Simulation summary

DFT-PBEsol run on As5GaIn6P2 (Cm, No. 8), neutral indium-site vacancy (site 4 of 6), cell size N_atoms = 42 (remark: doubtful: the moment doesn't fit the electron count, so bands are partly filled on this k-mesh) finished: total spin moment ms of the cell = 0.683 μ_B, largest atomic spin magnetic moment = 0.089 μ_B
DFT (r2SCAN) run on Sr6Si4Sb7Se (P1), close pair (remark: doubtful: the reference from which the result counts may be unsound) finished: E_int of the pair (< 0 for attraction) = 0.728 eV
DFT-PBE run on Cd6SnSb (P4/mmm), Pb substituting for Cd (next to 8 Cd and 2 Sb), 16.7% Pb finished: DOS within ~0.4 eV of EF = 0.430 states/eV per atom
DFT-PBE run on ordered Ga0.5Al0.5N(100) (Pmn2_1, No. 31), 9.4 Å thin film (remark: doubtful: it includes the strain energy of another functional's geometry) finished: γ_surf = 1.95 J/m2
DFT-PBEsol run on delafossite CoO2Pt, nitrogen on the oxygen site, with 12.5% nitrogen finished: unit cell dimension a = 2.797 angstrom, c = 17.79 angstrom, ⟨d⟩ from the doped site to its 4 NNs = 1.874 angstrom, volume change per atom = -0.434 %
DFT-PBE run on BNbSiZr(11-20) (R3m, No. 160), 6.8 Å thin film finished: average nearest-neighbor distance = 2.312 angstrom, extent of the slab's atomic coordinates along the surface normal = 5.764 angstrom, shortest interatomic distance = 2.175 angstrom
DFT-PBEsol run on S2Se4Sn2V (C2/m, No. 12) (remark: doubtful: it includes the strain energy of another functional's geometry) finished: formation energy from the elements = -0.48 eV/atom
HSE06@PBE run on SnGe3S4 (Pm), neutral S vacancy (site 1 of 4), 32-atom cell finished: calculated largest energy gap near the Fermi level = 1.176 eV, calculated ε(lowest unoccupied) − ε(highest occupied) = 1.176 eV [measured: Ge0.75Sn0.25S (Pnma): band gap 1.4 eV (nanostructure, diffuse reflectance)]
DFT-PBE run on ordered Ta0.5Nb0.5C(11-20) (P-6m2, No. 187), 7.6 Å thin film finished: γ_surf = 2.41 J/m2
PET-OMat-S (machine-learned potential) run on Ta4Zn5 intermetallic (I4/mmm, No. 139), neutral tantalum-on-zinc antisite defect (14-fold site), 27-atom simulation cell, Ta-rich chemical potentials finished: formation energy = 0.80 eV
MACE-MPA-0+D3(BJ) (machine-learned potential) run on ordered Si0.5Ge1.5N2O (P1, No. 1) finished: compression modulus = 90 GPa
DFT-PBEsol run on ordered Hf0.5Zr0.5O2(100) (Cmmm, No. 65), 6.8 Å thin film finished: EA = 3.46 eV
DFT-PBEsol run on ordered Hf0.75Zr0.25S2 (P1, No. 1) finished: CBM effective mass = 0.62 m_e
DFT (r2SCAN) run on Mg3Cd2BeZn2S8 (Cmm2) finished: CBM effective mass = 0.24 m_e
MACE-MPA-0 (machine-learned potential) run on LuO7ScSi2 (C2, No. 5) finished: volume = 12.3 Å³ per atom
hybrid DFT (HSE06) run on ordered HfSiSe0.5S0.5 (P4mm, No. 99) finished: calculated energy band gap = 0.00 eV
DFT-PBEsol run on silver lead oxide (Ag5Pb2O6) (P-31m, No. 162), gold on the silver site (3-fold site), substitution level 1/10 finished: ΔE_sub = 0.82 eV
HSE03 run on MoSSe (P-3m1), sheet, 1 layer (remark: doubtful) finished: E_vac − E_VBM = 5.59 eV
TPSS run on lead zinc oxide (PbZnO2) (P4/nmm, No. 129), neutral zinc-site vacancy, 32-atom supercell, elemental reference states (remark: doubtful: it includes the strain energy of another functional's geometry) finished: formation energy = 2.91 eV
DFT-PBE run on ordered Zr0.5Ti0.5VCo2Si2 (Pm, No. 6) finished: average distance d_avg from Ti to the 11 nearest atoms = 2.699 angstrom, average distance d_avg from Zr to the 11 nearest atoms = 2.753 angstrom
DFT-PBEsol run on nickel boride (Ni2B) (I4/mcm, No. 140), (100) slab, 4.9 Å thin film finished: γ_surf = 3.03 J/m2
DFT-PBEsol run on yttrium titanium germanide (YTiGe) (P4/nmm, No. 129), (100) slab, 4.0 Å thin film finished: average nearest-neighbor distance = 2.684 angstrom, extent of the slab's atomic coordinates along the surface normal = 2.109 angstrom, shortest interatomic distance = 2.619 angstrom
r2SCAN+rVV10 run on ordered Ge0.625Si0.375 (P1, No. 1), neutral germanium-site vacancy (site 4 of 5), cell size N_atoms = 32 finished: calculated ε(lowest unoccupied) − ε(highest occupied) = 0.000 eV
DFT-PBE run on ordered Ba0.5Sr0.5HfO3(100) (I-42m, No. 121), 11.6 Å thin film finished: E_vac − E_VBM = 5.79 eV
MACE-MPA-0 (machine-learned potential) run on Al6As3NP2 (P31m, No. 157) finished: polycrystalline P-wave velocity = 6.352 km/s, transverse sound velocity vt of the polycrystalline aggregate = 3.216 km/s, Debye characteristic temperature from elastic data = 397.6 K
DFT-PBE run on SrZnAlSi2 (P3m1) finished: elastic stiffness coefficient c33 = 91.44 GPa, elastic stiffness coefficient c44 = 26.27 GPa, Poisson's ratio νH in the Hill approximation = 0.296, polycrystalline P-wave velocity = 5.075 km/s, transverse sound velocity vt of the polycrystalline aggregate = 2.732 km/s, Debye characteristic temperature from elastic data = 321.2 K
DFT-PBEsol run on S2Se2SnZr, two-dimensional crystal finished: unit cell dimension a = 3.667 angstrom, b = 6.538 angstrom, average nearest-neighbor distance = 2.568 angstrom, thickness between the outermost atoms = 3.097 angstrom, average distance d_avg from Se to the 3 nearest atoms = 2.708 angstrom
hybrid DFT (HSE06) run on 3R-S2W (R3m, No. 160), chromium on the tungsten site, substitution level 1/16 (remark: doubtful) finished: calculated largest energy gap near the Fermi level = 1.227 eV, calculated ε(lowest unoccupied) − ε(highest occupied) = 1.227 eV [measured: undoped S2W (3R, R3m): optical gap 2.07 eV]
PET-OMat-S (machine-learned potential) run on ordered W0.5Mo0.5Se0.5Te1.5 (P3m1, No. 156), bismuth on the tungsten site, substitution level 1/4 (remark: doubtful: it includes the strain energy of another functional's geometry) finished: ΔE_sub = 2.82 eV
PBE0@PBE run on AlAs2In2P(010) (Cm, No. 8), 8.4 Å thin film finished: E_vac − E_VBM = 5.94 eV
WC run on CHf2Sn MAX phase finished: DOS within ~0.4 eV of EF = 0.354 states/eV per atom
DFT-PBE run on potassium lanthanum titanium oxide (KLaTi2O6) (Amm2, No. 38), nitrogen on the oxygen site (site 3 of 3), substitution level 1/18 (remark: doubtful) finished: largest atomic spin magnetic moment = 0.481 μ_B